First-principles data

crystal; symmetry; functional; V/N [Å3/atom]; experiment
fayalite (ferrous orthosilicate); -; r2SCANh; 11; volume = 10.97 Å³/atom (293 K, diffraction)
monoclinic Ag3Cd2; C2/m, no. 12; r2SCAN; 18; -
orthorhombic CaBi2; Cmcm, no. 63; r2SCAN+rVV10; 31; volume = 30.82 Å³/atom (diffraction)
monoclinic YAl3N4; Cm, no. 8; HSE06; 12; -
cubic hafnia; Fm-3m, no. 225; r2SCAN+rVV10; 11; volume = 11.15 Å³/atom (diffraction)
trigonal LaMg2P2; P-3m1, no. 164; r2SCAN; 22; -
monoclinic Tl3AsSe3 (thallium arsenic selenide); Cm, no. 8; r2SCAN+rVV10; 31; Tl3AsSe3 (R3m): volume = 28.50 Å³/atom (diffraction)
monoclinic BiBO3 (bismuth orthoborate); P21/c, no. 14; r2SCAN; 13; volume = 13.07 Å³/atom (diffraction)
tetragonal ordered Cs0.75Rb0.25O2; I-42m, no. 121; r2SCAN; 24; -
cubic ordered Mg0.75Zn0.25Se; P-43m, no. 215; r2SCAN; 25; -
SrCu2As2; I4/mmm; r2SCAN+rVV10; 19; -
descloizite (lead zinc vanadate hydroxide); -; r2SCAN+U; 12; -
rocksalt scandium monosulfide; Fm-3m, no. 225; r2SCAN; 18; volume = 17.23 Å³/atom (diffraction)
zinc-blende GaBi; F-43m; r2SCAN+rVV10; 32; -
orthorhombic Y2Ti3O9; Pnma, no. 62; r2SCAN+rVV10; 12; -
hexagonal Ti5GaSb3; P63/mcm, no. 193; r2SCAN; 18; -
orthorhombic MgFeC2; Amm2, no. 38; r2SCAN; 11; -
hexagonal ReRu3; P63/mmc, no. 194; r2SCAN; 14; -
tetragonal In2AsTe; P4/mmm, no. 123; r2SCAN; 26; -
hexagonal LiAgGa; P-6m2, no. 187; r2SCAN; 16; -
beta-gallium(III) nitride; -; r2SCAN; 11; GaN (P63mc): volume = 11.52 Å³/atom (diffraction)
tetragonal Sc5Bi4Se; I4/mmm, no. 139; r2SCAN; 26; -
tetragonal Tl2CdGeTe4; I-42m, no. 121; HSEsol; 31; volume = 31.08 Å³/atom (175 K, diffraction)
cinnabar-type mercuric selenide; -; HSE06+D3; 25; HgSe (F-43m): volume = 27.98 Å³/atom (diffraction)
GdNi; Cmcm; r2SCAN; 20; volume = 20.66 Å³/atom (diffraction)
Rb2Zn3SiP4; C222; r2SCAN+rVV10; 22; -
triclinic Mn5VO8; P-1, no. 2; r2SCAN+U; 12; -
rhombohedral Y2GeBr2; R-3m, no. 166; r2SCAN+D4; 29; -
rhombohedral Bi2AsSe; R-3m, no. 166; r2SCAN+rVV10; 27; -
hexagonal PrMgTl; P-62m, no. 189; r2SCAN; 28; -
triclinic AgV2O6; P-1, no. 2; r2SCAN; 12; -
monoclinic ZnCr5Se8; C2/m, no. 12; r2SCAN; 20; -